DFT results

Calculations on Ta2Si2O7 in Cmc21 with HSE06 yield a theoretical band gap of 1.69 eV.
With r2SCAN+rVV10, we obtain for Dy3SbO3 in C2/m a volume of 18.3 Å³/atom.
With RPBE, we obtain for the (1 1 1) surface of Pd13Zn3 in Amm2, no. 38 an adsorption energy of C by RPBE of 2.235 eV, an adsorption energy of CH3 by RPBE of 0.92 eV and an adsorption energy of C less that of CH3 by RPBE of 1.31 eV.
With r2SCAN+rVV10, we obtain for the (0 2 1) surface of HfTa2C in Cmmm, no. 65 a work function of 4.44 eV.
Calculations on NaLiSe in Pnma, no. 62 with HSE06 yield a theoretical band gap of 3.55 eV.
With r2SCAN+rVV10, we obtain for Cu2MgSiS4 in Pmn2_1, no. 31 a bulk modulus of 83 GPa.
Calculations on RbK3(SeO3)2 in P-3, no. 147 with r2SCAN+rVV10 yield a bulk modulus of 30 GPa.
Calculations on LiLa3MnO7 in P21/m with r2SCAN+U yield a largest atomic moment of 2.50 μB, a magnetisation of 0.00 T and a lead of parallel spins over the best other order of -5 meV per magnetic atom.
Calculations on Ba2InO3Br in P4/nmm with HSE06 yield a theoretical least direct gap of 3.80 eV and a theoretical band gap with spin-orbit coupling of 3.26 eV.
With r2SCAN+rVV10, we obtain for Y3SbTe2 in P-3m1, no. 164 a shear modulus of 34 GPa and a Young's modulus of 87 GPa.
With r²SCAN, we obtain for Fe2P-type Pd2Ge (face: (0 0 1)) a surface energy of the lowest termination of (001) of 1.28 J/m² and a work function of the lowest termination of (001) of 4.43 eV.
Calculations on Ho5Ni2Bi in I4/mcm, no. 140 with r²SCAN (remark: 4f moments left out) yield a magnetic moment of 0.00 μB/atom.
With r²SCAN, we obtain for SrLaN4 in C2, no. 5 a bulk modulus of 86 GPa.
Calculations on CdCrO4 in I41/a (start: r²SCAN) with GW (G₀W₀@r2SCAN) yield a theoretical band gap of 2.94 eV.
Calculations on MnSc2Se4 in Fd-3m with r²SCAN yield a magnetic moment of 0.00 μB/atom. In experiments on it, the saturation moment per atom is 0.6786 μB (single crystal, in a saturating field, 0.5 K, pulsed-field magnetization to 23 T).
Calculations on the (2 1 0) surface of MgAlSi in Pnma, no. 62 with r²SCAN yield a surface energy of 0.70 J/m2.